DFT results

- monoclinic ordered Ta0.5Nb1.5PdSi2 in Cm, no. 8: PET-OMat-S (machine-learned potential) (remark: without LO-TO splitting) maximum zone-center phonon frequency (no LO-TO splitting) 474 cm^-1
- rhombohedral RbPrS2 in R-3m, no. 166: DFT-r2SCAN mean atomic volume 30 Å^3/atom [measured: volume = 29.44 Å³/atom (293 K, diffraction)]
- orthorhombic CuAg3Mo2Te8 in F222, no. 22, under biaxial strain of +1% in the (010) plane: DFT-HSE06 computed energy gap 0.5 eV
- tetragonal Hg3WN4 in I-42m, no. 121: DFT-PBEsol average DOS within approximately ±0.2 eV of the Fermi level 0.152 states/eV per atom